First-principles data

According to SevenNet-l3i5 (machine-learned potential), LuYO₃ in P3m1 has a ΔHf of -3.54 eV/atom. At the PBEsol level, HfGeO₄ in P4̄m2 shows a ΔHf of -2.49 eV/atom. According to PBE, LaAu3InAl in P2/m has a ΔHf of -0.58 eV/atom. At the LDA level, Cu₂HgTiS₄ in I4̄2m (remark: doubtful: it includes the strain energy of another functional's geometry) shows a ΔHf of -0.70 eV/atom. According to r²SCAN, B2NP in P-6m2 (remark: doubtful: it includes the strain energy of another functional's geometry) has a ΔHf of 0.08 eV/atom. According to PBEsol, CuRuSeTe in R3m has a ΔHf of 0.09 eV/atom. According to r²SCAN+rVV10, ordered SnS₀.₂₅Se₀.₇₅ in Pm has a ΔHf of -0.49 eV/atom. At the LDA level, WNbCo6 in P4/mmm (remark: doubtful: it includes the strain energy of another functional's geometry) shows a ΔHf of -0.22 eV/atom. At the PBE level, NaKH₂S₂ in Pccm shows a ΔHf of -0.73 eV/atom. According to PBEsol, Mg2Sn3O5 in Imm2 has a ΔHf of -1.76 eV/atom. At the AM05 level, ordered Co₂Ge₀.₅Si₀.₅ in P6̄m2 (remark: doubtful: it includes the strain energy of another functional's geometry) shows a ΔHf of -0.32 eV/atom. According to PBE, SiS₂ in P4₂/mnm (remark: doubtful: it includes the strain energy of another functional's geometry) has a ΔHf of -0.28 eV/atom. When SiS2 (Ibam) is measured, the formation enthalpy is -250.6 kJ/mol (298 K). At the r²SCAN level, W₃CP₂ in R32 shows a ΔHf of -0.16 eV/atom. According to PET-OMAD-S (machine-learned potential), YIn₅N₆ in P2/m has a ΔHf of -0.19 eV/atom. According to PBEsol, Ba2RuTaO6 in P4/mmm has a ΔHf of -2.54 eV/atom. According to r²SCAN, HfNbCrN₃ in P3m1 (remark: doubtful: it includes the strain energy of another functional's geometry) has a ΔHf of -1.30 eV/atom. According to vdW-DF-C09, KTaO3 in R3m has a ΔHf of -2.97 eV/atom. Experiment gives KTaO3 (perovskite, Pm-3m) a formation enthalpy of -1408 kJ/mol, or -2.919 eV/atom (powder, calorimetry). According to PET-OMAD-S (machine-learned potential), Cs2Pb2Cl3Br3 in P-4m2 has a ΔHf of -1.46 eV/atom. At the PBE level, TaNb₂P₃ in P3̄m1 (remark: doubtful: it includes the strain energy of another functional's geometry) shows a ΔHf of -0.59 eV/atom. At the PBE level, MgCu₂O₄ in Fd3̄m shows a ΔHf of -1.03 eV/atom. At the LDA level, NaCl-type SnS shows a ΔHf of -0.53 eV/atom. As measured, SnS (Pnma) has a formation enthalpy of -100 kJ/mol, or -0.5182 eV/atom (298 K). At the LDA level, Al2B2N3P in Pmm2 (remark: doubtful: it includes the strain energy of another functional's geometry) shows a ΔHf of -0.35 eV/atom. According to r²SCAN+rVV10, HfTiSiGe in Pm (remark: doubtful: it includes the strain energy of another functional's geometry) has a ΔHf of -0.74 eV/atom. According to PBE, CsWN2F in P4/mmm has a ΔHf of -0.56 eV/atom.